crystal & space group & case & theory & remark & result & lab value \\
\hline
rhombohedral Ag2Cl6Te & R3 & R3 ordering, 33% unlike pairs & PET-OMAD-S+D3(BJ) (machine-learned potential) & doubtful: a label or description may not fit the structure that was computed & volume 24.3 Å³ per atom & - \\
Hg6S5Se & P31m & - & DFT-PBEsol & - & volume 26.2 Å³ per atom & - \\
tetragonal As3RbZn4 & P4/mmm & biaxially strained by +1% in the (001) plane & MACE-MPA-0 (machine-learned potential) & - & energy relative to the unstrained cell 0.927 meV/atom; mean in-plane stress, positive in tension 0.620 GPa & - \\
Ge9Sn & I-4 & - & GFN1-xTB (tight binding) & - & bulk modulus 70 GPa & - \\
tetragonal Bi2IO4Yb & P4/mmm & - & DFT-r2SCAN & 4f levels left out & theoretical band gap 0.00 eV & - \\
PtSi2O4 & P21/c & -2% uniaxial strain along [100] & DFT-HSE06 & - & theoretical smallest direct gap 2.265 eV & - \\
Sr2Pt4Si3 & I-4m2 & - & PBEsol+SOC & - & density of states within about 0.2 eV of the Fermi level 0.591 states/eV per atom & - \\
triclinic C10H3Br2Cl2IN2 & P1 & under 2 GPa pressure & r2SCAN+rVV10 & doubtful & mean electron effective mass 2.87 electron masses & - \\
tetragonal Ge2Y & I4_1/amd & biaxially strained by +2% in the (001) plane & DFT (LDA) & - & volume 20.9 Å³ per atom & - \\
rhombohedral MgPb3Se4 & R-3m & uniaxial strain ε = +0.75% along [1-100] & DFT-r2SCAN & - & hole mass (harmonic mean over directions) 0.177 m_e; energy relative to the unstrained cell 0.259 meV/atom; uniaxial stress, positive in tension 0.430 GPa & - \\
tetragonal ordered SrS0.25Se0.75 & P4/mmm & - & DFT (LDA) & - & theoretical band gap 2.11 eV & - \\
trigonal ordered Ga2.5Al0.5BN4 & P3m1 & under 3 GPa pressure & AM05 & - & theoretical smallest direct gap 2.766 eV & - \\
monoclinic AlCaCuSe3 & Cm & - & DFT-PBEsol & - & volume 24.9 Å³ per atom & - \\
monoclinic Al2O4Sr & P2_1 & biaxially strained by -0.5% in the (010) plane & DFT-r2SCAN & - & longest distance from O to its first shell of neighbours 1.769 Å; strain normal to the (010) plane 0.394 % & - \\
monoclinic ordered Ta0.25Nb0.75C & P2_1/m & under 3 GPa pressure & DFT-r2SCAN & - & lattice constant a 6.311 Å; lattice constant b 4.471 Å; lattice constant c 7.049 Å; density 9.476 g/cm³; mean distance to the nearest neighbour 2.216 Å & - \\
tetragonal Be2Hg2MgTe5 & I-4m2 & - & B3LYP & - & theoretical band gap 2.00 eV & - \\
monoclinic Mo2O8Zr & C2/m & uniaxial strain ε = -0.8% along [001] & r2SCAN+D3(BJ) & - & mean electron effective mass 1.00 electron masses & - \\
TaTiNbMo5 & I4mm & - & r2SCAN+SOC & - & volume 16.1 Å³ per atom & - \\
orthorhombic AgSbSe & Pnma & ε = +1.6% along [001], all other strain components zero & DFT-HSE06 & - & mean distance to the nearest neighbour 2.594 Å; shortest distance from Sb to its first shell of neighbours 2.555 Å; longest distance from Sb to its first shell of neighbours 2.896 Å & - \\
SrAs2Se3S & P1 & P1 order with 59% unlike pairs & DFT (LDA) & doubtful: it includes the strain energy of another functional's geometry & energy relative to the P1 order with 54% unlike pairs 17.13 meV/atom & - \\
trigonal LaO6OsSb & P312 & - & DFT-PBEsol & - & shear modulus (Hill average) 50.54 GPa; Young's modulus (Hill average) 135.1 GPa; elastic constant C11 239.8 GPa; elastic constant C12 133.5 GPa; elastic constant C13 99.57 GPa; elastic constant C33 150.6 GPa & - \\
tetragonal Li2O4U & I4/mmm & - & DFT-PBEsol & - & volume 13.8 Å³ per atom & Li2O4U (Pnma): volume 11.73 Å³/atom (diffraction) \\
Nb & - & uniaxial strain ε = -2% along [001] & LAK & - & theoretical band gap 0.00 eV & unstrained Nb (Im-3m): band gap 0 eV (a metal, no gap) \\
monoclinic MgMnMo2O8 & P2 & biaxially strained by +1% in the (010) plane & PBEsol+U & - & net magnetic moment 0.42 μB per atom & - \\
hexagonal GeNTi2 & P6_3/mmc & - & DFT-PBEsol & - & volume 12.5 Å³ per atom & - \\
tetragonal CuIrNb2Ti2 & P4/mmm & - & DFT-HSE06 & - & volume 15.8 Å³ per atom & - \\
orthorhombic O8U3 & Cmmm & (010) plane strained biaxially by +2.25%, remaining dimensions unchanged & DFT-HSE06 & - & net magnetic moment 0.18 μB per atom & - \\
8H-SZn & - & biaxially strained by -1.2% in the (11-20) plane & MACE-MPA-0 (machine-learned potential) & - & energy relative to the unstrained cell 2.231 meV/atom; mean in-plane stress, positive in tension -1.478 GPa & - \\
monoclinic Nb2NiPt & P2/m & - & MS2 & - & density of states within about 0.2 eV of the Fermi level 0.953 states/eV per atom & - \\
monoclinic As3PTe6 & P2_1/m & - & PET-MAD-S 1.6 (machine-learned potential) & - & lowest optical phonon at the zone centre (negative if imaginary) 15.34 cm⁻¹ & - \\
cubic C4Ta3V & Pm-3m & - & DFT-r2SCAN & - & volume 10.7 Å³ per atom & - \\
Zr2TiC2 & P4/mbm & - & OFR2 & - & formation energy -0.56 eV per atom & - \\